Al2SSe in Pmn21, uniaxial strain ε = -0.8% along [100]
functional: DFT (LDA)
remark: doubtful: it relaxed to a cell whose proportions differ from the given one's by over 8%
calculated direct band gap: 1.869 eV

h-boron nitride
functional: GFN1-xTB (tight binding)
calculated direct band gap: 3.346 eV
measured: BN (hexagonal (layered), P63/mmc): smallest direct gap 6.42 eV (film, 300 K, photocurrent excitation spectroscopy)